First-principles data

DFT-PBEsol predicts that C15 NbCr$_2$ (-2.4% uniaxial strain along [110]) has an average volume per atom of 13.4 Å3/atom. Experiment gives unstrained NbCr2 (Fd-3m) a volume of 14.13 Å³/atom (diffraction). MACE-MPA-0 (machine-learned potential) predicts that trigonal RuCoPbO$_6$ (space group P312) (at 6 GPa) has an average volume per atom of 11.7 Å3/atom. DFT-PBEsol predicts that ScAl3O6 (space group P-6m2) has an average volume per atom of 10.1 Å3/atom. DFT-PBEsol gives half-Heusler ScNiSb an average volume per atom of 18.3 Å3/atom. MACE-MPA-0 (machine-learned potential) predicts that orthorhombic Nb$_3$TiCN$_2$ (space group Immm) has an average volume per atom of 11.9 Å3/atom. SOGGA11 gives tetragonal Ge$_2$SiC (space group P$\bar{4}$m2) an average volume per atom of 16.2 Å3/atom. PBEsol+SOC gives cubic Ca$_4$Po$_3$S (space group Pm$\bar{3}$m) an average volume per atom of 31.1 Å3/atom. PET-OMAD-S (machine-learned potential) predicts that rhombohedral Pb$_3$Mg$_2$S$_5$ (space group R$\bar{3}$m) has an average volume per atom of 22.3 Å3/atom. TM predicts that rhombohedral BaSnO$_3$ (space group R$\bar{3}$) has an average volume per atom of 16.2 Å3/atom. Measurements on BaSnO3 (Pm-3m) find a volume of 13.87 Å³/atom (diffraction). DFT (r2SCAN) gives rhombohedral Pb$_4$MgS$_5$ (space group R$\bar{3}$m) an average volume per atom of 24.8 Å3/atom. MS0 predicts that HfZr2C3 (space group P3m1) has an average volume per atom of 16.2 Å3/atom. DFT (LDA) predicts that Ti3InO (space group Cmmm) has an average volume per atom of 14.4 Å3/atom. SevenNet-l3i5 (machine-learned potential) predicts that tetragonal Rb$_2$MnPbS$_4$ (space group I$\bar{4}$2m) (remark: not the ground state; doubtful: this method may have relaxed the cell to another structure than the given one) has an average volume per atom of 28.9 Å3/atom. HSEsol gives α-NiS an average volume per atom of 12.6 Å3/atom. In the lab, it shows a volume of 13.60 Å³/atom (diffraction). DFT-PBEsol gives alpha-TiPt (+1.5% uniaxial strain along [001]) an average volume per atom of 15.2 Å3/atom. As measured, unstrained TiPt (Pm-3m) has a volume of 16.26 Å³/atom (diffraction). r²SCAN+rVV10 gives rhombohedral LaNiCuGa (space group R3m) (-1.5% uniaxial strain along [1-100]) an average volume per atom of 18.5 Å3/atom.